First-principles data

Crystal  Space group  System  Theory  Volume per atom [Å3/atom]  lab value
Tl₃AsSe₂S  Cm  -  PBE  31.1  -
Sn2SbVO6  Amm2  -  PBE  18.0  -
PbZnSSe  R3m  -  PBEsol  22.0  -
rutile platinic oxide  -  -  r²SCAN  11.0  -
HfWCN  R3m  at 5 gigapascals  MACE-MPA-0 (machine-learned potential)  10.9  -
BaHfH6  R-3m  at 3 GPa  PBE  8.9  -
InGa₃Al₂As₆  P3m1  -  r²SCAN  23.7  -
ordered In₀.₅Al₀.₅N  P3m1  -  PBE  13.3  -
HfV₂Si₂  Pbcm  -  PBE  15.0  -
ordered Na₀.₅Li₀.₅S  P6₃/mmc  -  PBEsol+D3(BJ)  18.1  -
LiNi₃Cu₃Sn  Amm2  -  PBEsol  12.1  -
wurtzite CdTe  P63mc  +1% biaxial strain in the (11-20) plane  PBEsol  34.6  unstrained CdTe (F-43m): volume 34.01 Å³/atom (diffraction)
In₃AlB₂N₆  Cm  -  LDA  11.8  -
ordered Hf₀.₅Ti₀.₅N  P6̄m2  -  CHGNet 0.3.0 (machine-learned potential)  11.0  -
Pb₂ZrHfO₆  P4/mmm  -  MACE-MPA-0 (machine-learned potential)  14.6  -
Pt2Ni2GeSi3  Pm  +0.8% biaxial strain in the (100) plane  PET-OMat-S (machine-learned potential)  14.3  -